Computed values

CuNiRh (P3m1, #156) | LDA (remark: doubtful: it includes the strain energy of another functional's geometry) | formation energy 0.13 eV/atom
AlInSc2N4 (Pmmm, #47), at 20 GPa | PBEsol (remark: without LO-TO splitting) | highest zone-center phonon frequency 714 cm-1
wurtzite InSb (P63mc) | PBE | shear modulus (Hill average) 19.01 GPa | Young's modulus (Hill average) 48.64 GPa | elastic constant C11 64.18 GPa | elastic constant C12 25.89 GPa | elastic constant C13 18.85 GPa | elastic constant C33 75.00 GPa; vs experiment: InSb (F-43m): shear modulus 22.1 GPa (isotropic average of measured elastic constants); InSb (zincblende, F-43m): Young's modulus 61.9 GPa (isotropic polycrystal average)
AlAg (R-3m, #166), -3% uniaxial strain along [1-100], other dimensions held | PBEsol | density of states within about 0.2 eV of the Fermi level 0.323 states/eV per atom | energy relative to the unstrained cell 6.030 meV/atom | uniaxial stress, positive in tension -4.458 GPa
Cu2O (Pn-3m), +1.5% biaxial strain in the (001) plane | PBEsol | energy relative to the unstrained cell 0.722 meV/atom | mean in-plane stress, positive in tension 0.650 GPa
AlGaCu2O4 (P-3m1, #164) | PBE | lattice constant a 2.948 Å | lattice constant c 11.48 Å | density 5.529 g/cm³ | mean distance to the nearest neighbour 1.898 Å
In2Sc3N5 (I4/mmm, #139) | PET-OMAD-S (machine-learned potential) | elastic constant C44 120.3 GPa | Poisson's ratio (Hill average) 0.236 | longitudinal speed of sound in a polycrystal 7.510 km/s | transverse speed of sound in a polycrystal 4.417 km/s | elastic Debye temperature 641.1 K
Co2NiSi (Fm-3m, #225) | PET-OMat-S (machine-learned potential) | volume 10.7 Å³/atom
WTaS3Se (P3m1, #156) | vdW-DF (remark: doubtful: it includes the strain energy of another functional's geometry) | formation energy -0.99 eV/atom
Sn2TiHfO8 (I-42m, #121) | PBE | hole mass (harmonic mean over directions) 3.530 m_e
delafossite copper indium oxide (R-3m, #166) | PET-OMat-S (machine-learned potential) | volume 14.2 Å³/atom; vs experiment: volume 13.60 Å³/atom (diffraction)
EuGa2Se4 (Cccm) | PBE+U | net magnetic moment 1.00 μB/atom
LiSrZrNbO6 (F-43m) | PBE0@PBE | calculated band gap 5.01 eV
TiPb2SiO6 (Fm-3m, #225) | PBEsol (remark: without LO-TO splitting) | highest zone-center phonon frequency 773 cm-1
ZrTiO4 (zirconium titanate) (P-4m2, #115) | PBE | volume 10.9 Å³/atom
InAsO4 (indium(III) arsenate) (P3121, #152) | r2SCAN | mean electron effective mass 0.38 m_e
Sn2N2S (Immm) | PBEsol | volume 16.8 Å³/atom
MgZn2O3 (Cm), on the lattice of CdZn2O3 | PBEsol | calculated band gap 1.14 eV; vs experiment: MgZn2O3 (alloy, P63mc): band gap 3.99 eV (film, optical transmission)
BaLiAgGeSe4 (I-4), +3% uniaxial strain along [001], other dimensions held | PBEsol (remark: without LO-TO splitting) | highest zone-center phonon frequency 307 cm-1
Ge2STe (Pm, #6) | PBEsol (remark: without LO-TO splitting) | highest zone-center phonon frequency 243 cm-1
Co2Fe4Mn (Fmm2, #42) | PBE | net magnetic moment 2.02 μB/atom
Sn3HfSe8 (Pm-3m, #221) | PBE | density of states within about 0.4 eV of the Fermi level 0.764 states/eV per atom
ZrLi2TeO6 (R3, #146) | LDA | volume 10.3 Å³/atom; vs experiment: volume 10.69 Å³/atom (diffraction)
Mn4K2O7 (P-31m, #162) | PBE+U | net magnetic moment 1.23 μB/atom